[r²SCANh] CaRh2O4 (Pnma): magnetization M = 0.00 μ_B/atom
[HSE06] delafossite copper indium oxide: enthalpy of formation = -1.22 eV atom⁻¹
[r²SCAN+rVV10] (210) cubic ordered In0.75Ga0.25Bi surface (P-43m): E_vac − EF = 4.25 eV
[r2SCAN] tetragonal Zr2GeAs3 (P-4m2): enthalpy of formation = -0.89 eV atom⁻¹
[optB86b-vdW] tsumoite (bismuth monotelluride): average volume per atom = 34.7 Å^3/atom [observed: volume = 33.94 Å³/atom (diffraction)]
[r2SCAN] rhombohedral molybdenum(III) oxide (R-3c) (remark: without scattering by electrons): a-axis lattice thermal conductivity at 300 K (r2SCAN, phonon BTE) = 34.45 W/(m·K), lattice contribution to the thermal conductivity along b at 300 K (Boltzmann transport, r2SCAN meta-GGA) = 34.45 W/(m·K), lattice thermal conductivity κL in the c direction at 300 K from the phonon BTE with the r2SCAN functional = 48.44 W/(m·K), Tr(κL)/3 of the isotopically pure material at 300 K (BTE, r2SCAN functional) = 43.76 W/(m·K), lattice thermal conductivity along the most conductive direction at 300 K (BTE, r2SCAN) = 48.44 W/(m·K)
[r2SCAN] FeNiAs4 (P2/m): enthalpy of formation = -0.22 eV atom⁻¹
[r2SCAN] rhombohedral V2NH (R-3m): enthalpy of formation = -0.86 eV atom⁻¹
[r2SCAN] (10-12) hexagonal LaPd5 surface (P6/mmm): E_surf = 1.57 J/m²
[r²SCAN, for the best-conducting or the mean polarisation] cubic Zr6Cu7Zn16 (Fm-3m) (remark: above a zero of ε1 at 0.77 eV that is too damped to count): lowest plasmon energy for the electric field along the most conductive direction or averaged over directions = 14.76 eV
[r²SCANh] hexagonal gallium(III) sulfide (P61) (remark: without LO-TO splitting): maximum zone-center phonon frequency (no LO-TO splitting) = 413 cm^-1 [observed: Ga2S3 (Cc): highest zone-centre phonon = 407 cm⁻¹ (powder, Raman scattering)]
[r2SCAN] Co5Ni (C2/m): G = 94 GPa, elastic modulus = 246 GPa
[HSE06] orthorhombic SrCa2WN4 (Pbca): calculated band gap = 3.71 eV
[r²SCAN+rVV10] tetragonal B2CS (I-42d): G = 226 GPa, elastic modulus = 506 GPa
[r2SCAN] ErCr4Al8 (I4/mmm): crystallographic density Dx = 4.69 g cm⁻³, energy relative to competing phases = 0 meV atom⁻¹, DOS at the Fermi level = 0.29 per eV per atom
[PBEsol, with HSE06's band energies] tetragonal ordered Mg0.25Zn0.75Se (I-42m): acoustic phonon contribution to electron resistivity (to the nearest 5%) = 0.00 %, electron transport relaxation time τe = 56 fs, mobility of electrons along the most favourable axis, calculated with full matrix elements = 610 cm²/Vs, thermopower magnitude at an electron density of 10¹⁸ cm⁻³ from the same model = 220 μV/K, conduction-band density-of-states mass from the HSE06 band structure = 0.15 m₀, electron mobility perpendicular to the c axis in a tetragonal, trigonal or hexagonal crystal = 610 cm²/Vs
[HISS] monoclinic Ga3SiCN3 (Pm): calculated bandgap energy Eg from HISS = 4.65 eV, calculated HISS minimum direct gap minus fundamental gap = 0.00 eV
[r²SCAN+rVV10] (100) monoclinic P2H surface (C2/m): E_surf = 0.18 J/m²
[Boltzmann equation in r²SCAN] triclinic Ca5Ge3O11 (P-1): wave-like tunneling fraction of the lattice thermal conductivity at 300 K from the Boltzmann transport equation with r2SCAN = 33.27 %, r2SCAN Boltzmann-transport lattice thermal conductivity anisotropy (highest/lowest direction) at 300 K = 1.51, lowest directional κL at 300 K (r2SCAN, phonon BTE) = 1.55 W/(m·K), r2SCAN BTE mode-averaged phonon linewidth normalized by frequency at 300 K = 3.14 %, average κL (r2SCAN, 300 K) = 2.03 W/(m·K)
[anisotropic Eliashberg theory in r²SCAN] orthorhombic Sc3AlC4 (Immm): anisotropic Eliashberg Tc (r2SCAN, with any spin-orbit correction) = 0.0 K
[derived from AMSET without the carriers' screening of phonons (r²SCAN's bands fitted to HSE06's, with spin-orbit coupling), and from the phonons' Boltzmann equation (r²SCAN)] MgZn2Se3 (Cmc21), temperature: 900, bands: hse06, carriers: electrons, doping: 19: n-type zT_max at 900 K with κ_lat extrapolated from 300 K = 0.117
[r2SCAN] trigonal ScPd2In2 (P-3m1): ρph(300 K) along the best-conducting direction (r2SCAN) = 6.36 uOhm cm, resistivity ratio of the least conductive to the most conductive direction at the r2SCAN level = 2.19, electrical resistivity due to phonon scattering at 77 K, calculated with Ziman's formula and the r2SCAN functional = 1.78 uOhm cm, phonon-limited temperature coefficient of resistivity α (r2SCAN, 300 K) = 0.354 % per K, electron transport lifetime τtr at 300 K (Drude model, r2SCAN) = 21.8 fs, plasma energy ħω_p (r2SCAN) = 4.74 eV
[r²SCAN+rVV10 with independent particles and HSE06's gap, at 589 nm] hexagonal yttrium indium oxide (P63cm): optical birefringence at λ = 589 nm (provided ħω is below the direct bandgap) = 0.016, index of refraction at λ = 589 nm (if hν is below the direct bandgap) = 1.99
[r²SCAN, from the optical spectrum] orthorhombic HfTi2C3 (Immm): plasma frequency of the Drude term = 3.68 eV